Calculations on NiAgRh2 (space group I4/mmm) (on the lattice of NiAgCu2) with PBEsol yield a mean nearest-neighbour distance of 2.580 Å and a ⟨d_NN⟩ (Rh site, 12-fold coordination) of 2.598 Å.

With LDA, we obtain for delta-Al3Ni2 (space group P-3m1) (at 6 GPa) a density of electronic states g(E) within roughly 0.2 eV on either side of the Fermi level of 0.245 states/eV per atom.

Calculations on antifluorite Mg2Si (+1.6% uniaxial strain along [111], other dimensions held) with B3LYP yield a calculated minimum direct band gap of 2.925 eV. Experimentally, unstrained Mg2Si (antifluorite, Fm-3m) has a smallest direct gap of 2.27 eV (E0 transition at k = 0, tentative assignment, electroreflectance).

With TPSS, we obtain for wurtzite InN (at 1.5 GPa) an average volume per atom of 15.8 Å³ per atom. Measurements on InN (P63mc) at ambient pressure find a volume of 15.39 Å³/atom (diffraction).